rocksalt niobium monocarbide in Fm-3m, #225, -1.2% [110] uniaxial strain
functional: DFT-r2SCAN
calculated band gap E_g: 0.0 eV
observed: unstrained NbC (Fm-3m): band gap 0 eV (a metal, no gap)

antifluorite lithium telluride in Fm-3m, #225
functional: GW (G0W0 from PBE)
calculated band gap E_g: 3.6 eV

TaNb in Pm-3m
functional: DFT-PBEsol
calculated band gap E_g: 0.0 eV

MgZn2O3 in I4/mmm, #139, -2.25% [001] uniaxial strain
functional: rigid-ion Morse (force field)
strain energy: 4.160 meV/atom
uniaxial stress σ (positive in tension): -6.706 GPa

IrRhCu2 in P3m1, #156
functional: DFT-PBEsol
mean ρ_0 × λ over crystal directions: 7.351 10⁻¹⁶ Ω m²
ab-plane ρ × λ: 6.825 10⁻¹⁶ Ω m²
out-of-plane (c-axis) ρλ product: 8.688 10⁻¹⁶ Ω m²
ν_H: 0.309
longitudinal sound velocity v_l (polycrystalline): 5.259 km s⁻¹
speed of sound (shear waves, polycrystal): 2.764 km s⁻¹

Mg3ZnO4 in P4/mmm, #123, biaxially strained by -2.4% in the (001) plane, cell otherwise fixed
functional: DFT-PBEsol
avg. NN distance r_NN: 2.065 Å
shortest O nearest-neighbour distance: 2.065 Å
maximum first-shell O–neighbour separation r_max: 2.138 Å

Si (silicon)
functional: GFN1-xTB (tight binding)
calculated band gap E_g: 0.6 eV
observed: band gap 1.12 eV (diamond cubic, 300 K, absorptance spectroscopy with Tauc analysis)

CaMg2As2 in P-3m1, #164, at 3 GPa
functional: DFT-PBEsol
wavenumber of the lowest-lying optical phonon at the Brillouin zone centre (negative if imaginary): 117.5 cm⁻¹
average high-frequency dielectric constant: 9.136
direction-averaged lattice contribution to the thermal conductivity at 300 K: 7.707 W/(m K)
phonon thermal conductivity perpendicular to the c-axis at 300 K: 7.804 W/(m K)
phonon thermal conductivity along the c-axis at 300 K: 7.511 W/(m K)
average κ_L at 300 K (isotopically pure): 7.795 W/(m K)

GaAlAs2 in P3m1
functional: DFT-PBEsol
remark: without LO-TO splitting
ω_max(Γ): 354 cm⁻¹

D022 niobium trialuminide in I4/mmm, #139, +2% [110] uniaxial strain
functional: WC
D(E) averaged from about 0.2 eV below to about 0.2 eV above E_F: 0.134 states/eV per atom

TiAgGa2 in P3m1, #156
functional: MACE-MPA-0 (machine-learned potential)
average volume per atom: 17 Å^3/atom

Li4IBr3 in Pm-3m, #221
functional: DFT (LDA)
calculated band gap E_g: 4.8 eV

θ-tantalum nitride, +4.5% [0001] uniaxial strain
functional: DFT (LDA)
average volume per atom: 11 Å^3/atom
observed: unstrained TaN (P-6m2): volume 10.78 Å³/atom (diffraction)

Ti3AlC in Pm-3m
functional: DFT-PBE
average volume per atom: 15 Å^3/atom

Y2C (diyttrium carbide) in R-3m, #166, (0001) biaxial strain, ε = +4.5%
functional: DFT-PBE
average volume per atom: 25 Å^3/atom
observed: unstrained Y2C (R-3m): volume 22.71 Å³/atom (diffraction)

L11 NiCu in R-3m, #166
functional: DFT-PBEsol
volumetric mass density: 9.423 g/cm^3
avg. NN distance r_NN: 2.472 Å
length of lattice vector a: 2.472 Å
cell length c: 12.21 Å
average of the 12 shortest interatomic distances from the Ni site: 2.479 Å

L10 NbIr
functional: LAK
average volume per atom: 17 Å^3/atom
observed: volume 15.65 Å³/atom (diffraction)

rocksalt zirconium nitride in Fm-3m, #225
functional: DFT (LDA)
remark: without LO-TO splitting
ω_max(Γ): 514 cm⁻¹

antifluorite rubidium sulfide, at 2 GPa
functional: DFT-PBEsol
G_VRH: 8.08 GPa
polycrystalline Young's modulus (Hill): 21.97 GPa
elastic stiffness coefficient c11: 39.38 GPa
elastic stiffness coefficient c12: 19.51 GPa
elastic stiffness coefficient c44: 7.03 GPa

calcite-type zinc carbonate, at 5 GPa
functional: DFT-PBEsol
ΔV/V_0: -3.621 %

BeWO4 (beryllium tungstate) in F-43m, #216
functional: DFT-PBEsol
wavenumber of the lowest-lying optical phonon at the Brillouin zone centre (negative if imaginary): 30.48 cm⁻¹

VW in Pm-3m
functional: MS2
D(E) averaged from about 0.4 eV below to about 0.4 eV above E_F: 0.780 states/eV per atom
alloy formation energy referenced to the Im-3m phases of vanadium and tungsten: -99.66 meV/atom

Ru2Rh in P-3m1, #164
functional: DFT-PBE
D(E) averaged from about 0.2 eV below to about 0.2 eV above E_F: 1.101 states/eV per atom
mean Fermi speed: 5.171 10⁵ m/s

W (tungsten)
functional: DFT-PBE
average volume per atom: 16 Å^3/atom
observed: volume 15.85 Å³/atom (298 K, diffraction)